Computed values

When RuTiCN (space group Amm2) is calculated with r2SCAN+SOC, the volume per atom is 9.9 Å^3/atom.
When RuNiCu2Al4 (space group Pmmm) is calculated with MS2, the volume per atom is 12.6 Å^3/atom.
We ran HSE06 on ordered TiPdNiIn₀.₅Al₀.₅ (space group P4̄m2) and found that its volume per atom is 14.5 Å^3/atom.
We ran r2SCAN+D3(BJ) on LuGaTe₃ (space group Cmc2₁) and found that its volume per atom is 32.9 Å^3/atom.
When WCuSe2 (space group P63mc) is calculated with PBEsol, the volume per atom is 17.4 Å^3/atom.
We ran PBEsol on zinc-blende CdSe (space group F-43m) (+1.5% uniaxial strain along [110]) and found that its volume per atom is 28.2 Å^3/atom. Measurements on unstrained CdSe (P63mc) find a volume of 28.05 Å³/atom (diffraction).
We ran HISS on β-diniobium carbide and found that its volume per atom is 13.7 Å^3/atom.
We ran r²SCAN on LaTlSeTe (space group R3m) and found that its volume per atom is 35.3 Å^3/atom.